1. Ti2SiO6 [C2, no. 5]: MACE-MPA-0 (machine-learned potential) formation energy from the elements -3.1 eV atom⁻¹
2. GdEuO2 (gadolinium europium oxide) [R3m, no. 160]: MACE-MPA-0 (machine-learned potential) elastic stiffness c44 33.49 GPa, Hill-averaged Poisson ratio 0.303, longitudinal wave velocity of the polycrystalline aggregate 4.147 km/s, vt (polycrystal) 2.205 km/s, θD from the mean sound velocity 269.0 K
3. BaNi2As2 (barium nickel arsenide) [C2/m, no. 12], (0 0 1) slab, 3.9 Å film: DFT-PBEsol mean NN distance 2.430 Å, z_max − z_min of the slab's atomic positions 2.831 Å, shortest interatomic distance 2.263 Å
4. Ba2SrTi3O9 (barium strontium titanium oxide) [P4mm, no. 99], neutral point defect V_O (site 4 of 6), 30-atom cell, from the pure elements: SevenNet-0 (machine-learned potential) defect formation enthalpy ΔHf 4.9 eV
5. brizziite (sodium antimonate), (11-20) slab, 8.0 Å film: DFT-PBEsol ionization potential 6.9 eV
6. TaNbC2 (tantalum niobium carbide) [R-3m, no. 166], neutral point defect V_C, 28-atom cell, from the pure elements: DFT-PBEsol defect formation enthalpy ΔHf 0.3 eV
7. CuInPI (11-20) surface [R3m, no. 160], 10.3 Å film: MACE-MPA-0 (machine-learned potential) surface energy per unit area 0.3 J/m²
8. GeSiO4 [P21/c]: HSE06@PBE calculated maximum gap around the Fermi energy 4.979 eV, calculated energy gap between occupied and unoccupied states 4.979 eV
9. Ru (ruthenium) [Fm-3m, no. 225]: DFT (LDA) near-Fermi-level density of states (DOS, window half-width ≈ 0.2 eV) 1.019 states/eV per atom, avg. Fermi velocity vF 7.193 10⁵ m/s
10. Sc2AlGaO6 [R3]: MACE-MPA-0 (machine-learned potential) elastic stiffness c44 83.16 GPa, Γ-point frequency of the computational cell's topmost phonon branch 654.8 1/cm, Hill-averaged Poisson ratio 0.286, longitudinal wave velocity of the polycrystalline aggregate 8.075 km/s, vt (polycrystal) 4.423 km/s, θD from the mean sound velocity 670.4 K
11. MnP-type NiSi [Pnma], (100) surface, 15.3 Å film: SevenNet-0 (machine-learned potential) surface energy per unit area 1.7 J/m²
12. zinc-blende aluminum arsenide (1 1 0) surface [F-43m, no. 216], 22.3 Å film: PBE+D4 CBM depth below vacuum 4.4 eV; vs measured: AlAs (F-43m): electron affinity 3.5 eV (approximate value)
13. SnSi5C6 [P3m1, no. 156], neutral point defect V_C (site 4 of 6), 48-atom cell, from the pure elements: PET-OMat-S+D3(BJ) (machine-learned potential) defect formation enthalpy ΔHf 3.4 eV
14. In4Te2SeS [Cm], sheet, 2 layers: DFT (LDA) (remark: doubtful) ionization potential 5.0 eV
15. BAlN2 [Pmn21]: HSE06@PBE calculated minimum direct band gap 5.995 eV
16. Li2Co3NbO8 (lithium cobalt niobium oxide) [R-3m, no. 166], point defect Mg_Co, 1 in 6: DFT-PBE length of lattice vector a 5.839 Å, cell length c 14.25 Å, avg. dopant–NN distance (6 neighbors) 2.073 Å, volume change per atom 2.087 %
17. intermetallic NiAgAl2 (0 1 0) surface [C2/m, no. 12], 4.3 Å film: DFT-PBE surface energy per unit area 1.3 J/m²
18. ScAgSn [P31m], neutral Sn vacancy (next to 6 Ag and 3 Sc), 27-atom cell, from the pure elements: r2SCAN+D3(BJ)-ATM (remark: doubtful: it includes the strain energy of another functional's geometry) defect formation enthalpy ΔHf 1.9 eV
19. Cd2SeTe (11-20) surface [P3m1, no. 156], 4.4 Å film: HSE06@PBE CBM depth below vacuum 3.3 eV
20. B2NP (11-20) surface [P3m1, no. 156], 10.1 Å film: DFT-r2SCAN (remark: doubtful: it includes the strain energy of another functional's geometry) surface energy per unit area -0.1 J/m²
21. TiHf2NbO8 [C2/m]: DFT (LDA) (remark: doubtful) near-Fermi-level density of states (DOS, window half-width ≈ 0.4 eV) 0.341 states/eV per atom
22. W2S3O3 [Fmmm, no. 69]: PET-MAD-S 1.6 (machine-learned potential) VRH shear modulus G 60.16 GPa, E_Hill 160.1 GPa, Γ-point frequency of the computational cell's topmost phonon branch 833.4 1/cm, Hill-averaged Poisson ratio 0.331, longitudinal wave velocity of the polycrystalline aggregate 6.489 km/s, vt (polycrystal) 3.264 km/s
23. antifluorite sodium sulphide (1 1 1) surface, 7.5 Å film: HSE03 calculated VBM–CBM gap 3.1 eV
24. TiMo3N4 (titanium molybdenum nitride) [P-6m2, no. 187], neutral point defect V_Mo (site 1 of 2), under +1.5% of biaxial strain in the (0001) plane, 32-atom cell: DFT-PBE near-Fermi-level density of states (DOS, window half-width ≈ 0.4 eV) 0.491 states/eV per atom
25. In2SeS (1 0 0) surface [Pmn2_1, no. 31], 6.1 Å film: DFT (LDA) ionization potential 5.4 eV
26. LiAuSn, (10-10) film, about 8 Å thick: DFT-PBE calculated VBM–CBM gap 0.0 eV
27. wurtzite cadmium telluride (11-20) surface, 11.7 Å film: DFT-PBEsol calculated VBM–CBM gap 1.3 eV; vs measured: CdTe (P63mc): band gap 1.47 eV (film, UV-Vis absorption)
28. NiCu2 [Immm], (100) surface, 6.2 Å film: DFT-PBEsol surface energy per unit area 2.2 J/m²
29. Pt3Au2Ag [Amm2], (010) surface, 8.3 Å film: EAM (force field) surface energy per unit area 1.7 J/m²
30. beta-Si3N4 [P63/m]: HSE06@PBE calculated maximum gap around the Fermi energy 5.784 eV, calculated energy gap between occupied and unoccupied states 5.784 eV; vs measured: Si3N4 (amorphous): band gap 5.0 eV (298 K)
31. Ba2YNbO6 (BYNO) [Fm-3m, no. 225], (1 1 0) slab, 6.0 Å film: LAK ionization potential 5.2 eV
32. intermetallic WMo2 [P-3m1, no. 164]: DFT-PBEsol near-Fermi-level density of states (DOS, window half-width ≈ 0.4 eV) 0.607 states/eV per atom